Compound	Symmetry	Case	Theory	Calculated band-gap energy [eV]	expt.
AlAg3	-	(11-20)-oriented slab, about 9 Å thick, with Mg for the outermost Ag	DFT-HSE06	0.00	-
InCuO3	R3m, No. 160	-	r2SCAN+D4	0.00	-
TaNb2	-	(001) film, about 10 Å thick	DFT-r2SCAN	0.00	-
(100)-oriented Al2CaTe4 surface	I422, No. 97	12.0 Å film	DFT-HSE06	2.49	-
NiGe (nickel germanide)	P4/nmm, No. 129	(001) face, 14.4 Å film	DFT-HSE06	0.00	-
IrY2Si2	-	(100)-oriented slab, about 13 Å thick (on the ordered crystal's own axes), with La for the outermost Y	DFT-HSE06	0.00	-
TiCoSi4	R-3m	(11-20) surface, 9.0 Å film	DFT-r2SCAN	0.00	-
SnWS4	Cm, No. 8	two-dimensional crystal, 2 layers	r2SCAN+rVV10	0.00	-
ZnCN2 (zinc cyanamide)	I-42d, No. 122	(110) face, 12.4 Å film	DFT-HSE06	4.50	bulk ZnCN2 (I-42d): band gap 4.32 eV (indirect gap)
(101)-oriented AgZr5 surface	P4/mmm, No. 123	6.1 Å film	DFT-HSE06	0.00	-
Cd2BaRb2Se4	C2/m, No. 12	-	WC	1.23	-
Ir2Rh	P-3m1	(0001) surface, 6.6 Å film	HSEsol	0.00	-
(111)-oriented Rh6Mn2B surface	Fm-3m, No. 225	13.4 Å film	r2SCAN+rVV10	0.00	-
NaO (sodium peroxide)	Cmce, No. 64	(110) face, 8.6 Å film	DFT-r2SCAN	2.52	-
ordered Zn0.75Cd0.25Se	Amm2, No. 38	-	B1WC	1.97	Zn0.75Cd0.25Se (alloy, F-43m): band gap 2.46 eV (film, 15 K, photoluminescence)
TiGeO4	-	(100)-oriented slab, about 9 Å thick (on the ordered crystal's own axes), with Hf for the outermost Ti	TM	2.65	-
(110)-oriented GaRh2La2 surface	Cmce, No. 64	10.1 Å film	DFT-r2SCAN	0.00	-
(110)-oriented GaCuGe surface	F-43m, No. 216	8.2 Å film	DFT-HSE06	0.00	-
Cu4Pt3	I4/mmm, No. 139	-	optB88-vdW	0.00	-
In3Al2P3Sb2	Cm	(010) surface, 6.3 Å film	HSEsol	0.95	-
ordered Zr0.5Ti0.5NbMn4	P3m1, No. 156	-	HISS	0.00	-
(10-10)-oriented GaIrSc surface	P-62m, No. 189	12.1 Å film	TASK	0.00	-
(10-10)-oriented Fe3RuY2 surface	P63/mmc, No. 194	13.1 Å film	DFT-HSE06	0.00	-
Al3Co2Fe7	Immm, No. 71	-	PBEsol+DMFT	0.00	-